{"compound": "Hf2ZrMoN4", "space_group": "P-6m2", "system": "P-6m2 ordered phase, 14% dissimilar pairs", "method": "DFT-PBEsol", "atomic volume [Å³/atom]": 11.4}
{"compound": "theta-TaN", "space_group": "P-6m2", "method": "SCAN", "atomic volume [Å³/atom]": 10.7, "expt.": "volume 10.78 Å³/atom (diffraction)"}
{"compound": "HfSnSi2O8", "space_group": "Pm", "system": "+2% (001) biaxial strain", "method": "DFT-PBEsol", "atomic volume [Å³/atom]": 10.2}
{"compound": "Nb4CoSi", "space_group": "P4/mcc", "method": "DFT-PBE", "atomic volume [Å³/atom]": 16.0}
{"compound": "TaSbO5", "space_group": "Cmmm", "method": "PET-OMAD-S (machine-learned potential)", "atomic volume [Å³/atom]": 18.6}
{"compound": "Ge2SbGaTe5", "space_group": "P3m1", "system": "-1% biaxial strain in the (0001) plane", "method": "vdW-DF-C09", "atomic volume [Å³/atom]": 28.1}
{"compound": "Mg3ZnO4", "space_group": "Pm-3m", "method": "DFT (r2SCAN)", "atomic volume [Å³/atom]": 9.4}
{"compound": "In3AlGa2P3As3", "space_group": "P31c", "method": "GFN1-xTB (tight binding)", "atomic volume [Å³/atom]": 24.1}
{"compound": "WMo3Se8", "space_group": "Pmm2", "system": "-1.5% (010) biaxial strain", "method": "rev-vdW-DF2", "atomic volume [Å³/atom]": 20.1}
{"compound": "MnFeGe2", "space_group": "P21", "system": "-0.8% strain applied along the [100] axis", "method": "PET-OMat-S (machine-learned potential)", "atomic volume [Å³/atom]": 13.1}
{"compound": "V2TaMoO8", "space_group": "Cmmm", "system": "-2.25% strain applied along the [100] axis", "method": "SevenNet-l3i5 (machine-learned potential)", "atomic volume [Å³/atom]": 11.3}
{"compound": "Li3Pb", "space_group": "Fm-3m", "method": "DFT (r2SCAN)", "atomic volume [Å³/atom]": 18.7, "expt.": "volume 18.69 Å³/atom (diffraction)"}
{"compound": "Hf3Ti5Si8", "space_group": "Pm", "system": "+1.5% (001) biaxial strain", "method": "PET-MAD-S 1.6 (machine-learned potential)", "atomic volume [Å³/atom]": 16.0}
{"compound": "SrMg2N2", "space_group": "P4mm", "method": "SevenNet-l3i5 (machine-learned potential)", "atomic volume [Å³/atom]": 16.9}
{"compound": "Al4TeSeS2", "space_group": "P3m1", "system": "+1% (0001) biaxial strain", "method": "r2SCAN+D3(BJ)", "atomic volume [Å³/atom]": 25.0}
{"compound": "ZrTaSi2", "space_group": "P21/m", "method": "DFT-PBEsol", "atomic volume [Å³/atom]": 16.0}
{"compound": "CuInS2", "space_group": "R3m", "method": "DFT-PBE", "atomic volume [Å³/atom]": 20.4, "expt.": "CuInS2 (I-42d): volume 21.20 Å³/atom (diffraction)"}
{"compound": "Sn2C3Si3", "space_group": "P3m1", "method": "DFT (LDA)", "atomic volume [Å³/atom]": 16.3}
{"compound": "Sb4S3Se3", "space_group": "Pmc21", "system": "+2.4% strain applied along the [001] axis", "method": "MACE-MPA-0+D3(BJ) (machine-learned potential)", "atomic volume [Å³/atom]": 25.9}
{"compound": "Cd4SSeTe2", "space_group": "Pm", "method": "PET-MAD-S 1.6 (machine-learned potential)", "atomic volume [Å³/atom]": 31.0}
{"compound": "SnSiO4", "space_group": "C2", "method": "PET-OMAD-S (machine-learned potential)", "atomic volume [Å³/atom]": 18.1}
{"compound": "MgHgSe2", "space_group": "P3m1", "system": "-0.75% strain applied along the [1-100] axis", "method": "DFT-PBEsol", "atomic volume [Å³/atom]": 27.5}
{"compound": "hexagonal GeSb2Te4", "space_group": "R-3m", "method": "DFT (LDA)", "atomic volume [Å³/atom]": 28.7}
{"compound": "In2GaAl2P5", "space_group": "Imm2", "method": "DFT-PBEsol", "atomic volume [Å³/atom]": 22.2}